1. alpha-GaPO4 (P3121, No. 152): hybrid DFT (HSE06) electronic permittivity 2.53, refractive index 1.59, birefringence 0.020, reflectance below the gap 0.052, electronic polarisability 6.20 Å³ per formula unit; vs lab value: electronic permittivity 2.57 (optical), refractive index 1.603 (quartz type, at 589 nm)
2. K2OsO2Cl4 (I4/mmm, No. 139): DFT (r2SCAN) (remark: has imaginary modes) electronic permittivity 2.89, refractive index 1.70, birefringence 0.086, reflectance below the gap 0.067, electronic polarisability 19.7 Å³ per formula unit, highest polar longitudinal frequency 911 cm-1; vs lab value: refractive index 1.757 (tetragonal, single crystal, at 589.3 nm, in the basal plane)
3. Na6MnSe4 (P63mc, No. 186): hybrid DFT (HSE06) electronic permittivity 3.97, refractive index 1.99, birefringence 0.030, reflectance below the gap 0.110, electronic polarisability 31.8 Å³ per formula unit
4. Ca2InAlO5 (Cmc21, No. 36): DFT (r2SCAN) electronic permittivity 3.61, ionic permittivity 10.6, refractive index 1.90, birefringence 0.056, reflectance below the gap 0.096, electronic polarisability 12.1 Å³ per formula unit